First-principles data

Q: What does PBE+D3(BJ) give for 1T-HfS2 [P-3m1] ((0001)-plane biaxial strain: +0.8%)?
A: The average volume per atom is 22 Å³/atom.

Q: What does MACE-MPA-0 (machine-learned potential) give for SnGe9 [Imm2]?
A: The bulk modulus B_0 is 67 GPa.

Q: What does PET-OMat-S (machine-learned potential) give for Na6LiAgS4 [C2/m] (+2% equibiaxial strain in (010), other strain components zero)?
A: The total energy per atom referenced to zero strain is 3.936 meV/atom and the mean in-plane stress (negative in compression) is 1.282 GPa.

Q: What does DFT-PBEsol give for ilmenite-type MnNiO3 ((11-20)-plane biaxial strain: -0.8%)?
A: The total magnetic moment per atom is 0.2 μB per atom.
In experiments on unstrained MnNiO3 (R-3), the saturation moment per atom is 0.088 μB (298 K, room temperature, not ground state).

Task: estimate the DFT-PBE result for NbN [P63mc].
Answer: average volume per atom 13 Å³/atom
In experiments on NbN (Fm-3m), the volume is 10.47 Å³/atom (diffraction).

Q: What does DFT (LDA) give for AuGaSe2 [P3m1]?
A: The electronic DOS in a window of about ±0.2 eV centered on the Fermi energy is 0.330 states/eV per atom and the mean carrier speed at the Fermi energy is 3.144 10⁵ m/s.

Q: What does DFT-r2SCAN give for Ir2TlPb2 [P-3m1] (uniaxially strained by +2.4% along [0001], zero transverse strain) (remark: doubtful: it includes the strain energy of another functional's geometry)?
A: The total energy per atom referenced to zero strain is -0.777 meV/atom.

Task: estimate the PBE+D3(BJ) result for GeSi3O8 [C2/m].
Answer: m_h* (harmonic average over directions) 1.284 mₑ

Task: estimate the DFT-r2SCAN result for Al2O3 [R3m] ((0001)-plane biaxial strain: -3%).
Answer: m_h* (harmonic average over directions) 0.811 mₑ, total energy per atom referenced to zero strain 34.46 meV/atom and mean in-plane stress (negative in compression) -21.39 GPa

Q: What does DFT-PBE give for Ta4VC5 [R-3m] ((0001)-plane biaxial strain: -1%)?
A: The a-axis lattice constant is 3.105 angstrom, the cell parameter along the c axis is 38.39 angstrom, the mass per unit volume is 12.97 g/cm^3, the mean NN distance is 2.192 angstrom, the d_min(V–first shell) is 2.138 angstrom and the longest V–neighbour distance in the first coordination sphere is 2.138 angstrom.

Q: What does DFT-r2SCAN give for PdSe [P63/mmc]?
A: The a-axis lattice constant is 3.833 angstrom, the cell parameter along the c axis is 5.791 angstrom, the mass per unit volume is 8.355 g/cm^3, the mean NN distance is 2.645 angstrom, the d_min(Pd–first shell) is 2.645 angstrom and the longest Pd–neighbour distance in the first coordination sphere is 2.895 angstrom.
In experiments on PdSe (P42/m), the density is 7.8 g/cm³.

Q: What does DFT-PBE give for Cu6PtGa [P4/mmm] ((110)-plane biaxial strain: -2%)?
A: The lattice strain perpendicular to the (110) planes is 2.255 %.